Calculated properties

## orthorhombic CuCo₂Sn₂ intermetallic (#51)
mBEEF results
remark: doubtful: the run may have ended in a false, metastable or unconverged electronic or spin state
electronic DOS in a window of about ±0.2 eV centered on the Fermi energy: 0.461 states/eV per atom
spin polarization near the Fermi level: -19.74 %
maximum site-projected spin moment: 1.117 μB

## tetragonal PuIn₃ intermetallic (#123), ε_biax = +1.6% in the (001) plane
PBEsol results
remark: not the ground state
perpendicular strain ε⊥ along the (001) normal: -1.486 %

## CuBi3O6 (P2/m)
MGGAC results
remark: doubtful
me*: 5.30 m0

## monoclinic scandium hafnium vanadium carbide ScHf₂VC₄ (#10)
PBEsol+DMFT results
long-time d-shell moment in the paramagnet (maximum over sites): 0.088 μB
largest instantaneous d-electron local moment: 1.700 μB
quasiparticle mass enhancement factor m*/mb: 1.052

## rhombohedral As2 Ga5 P2 Sb1 (#160)
GFN1-xTB (tight binding) results
K0: 61 GPa

## tetragonal RbCd₄Bi₃ intermetallic (#123)
TM results
electronic DOS in a window of about ±0.2 eV centered on the Fermi energy: 0.164 states/eV per atom

## monoclinic yttrium hafnium zirconium oxide Y₄Hf₃Zr₃O₁₈ (#8), at 7.5 GPa
MS2 results
remark: doubtful
me*: 0.89 m0

## tetragonal Mn₂Ag intermetallic (#139)
MACE-MPA-0 (machine-learned potential) results
remark: not the ground state; without LO-TO splitting
highest phonon wavenumber at q = 0 (without LO–TO splitting): 150 1/cm

## triclinic C₂H₆N₁₀O₂ (#2), at 1.5 GPa
HSE06+D3 results
remark: doubtful: two programs disagree under rVV10
lattice constant c: 6.597 Å
volumetric strain: -7.686 %
measured: C2H6N10O2 (P-1): a = 4.75, b = 5.893, c = 6.704 Å (single crystal, 153.15 K, single-crystal X-ray diffraction, on the paper's own axes)

## hexagonal La1 Se1 Te1 Tl1 (#187)
PBEsol results
V/N: 33.3 Å³ per atom

## CaAgO2 (P4/mmm)
HSE06 results
computed E_gap: 0.00 eV

## CdHg3Zn3Te7 (R3m)
SevenNet-l3i5 (machine-learned potential) results
K0: 37 GPa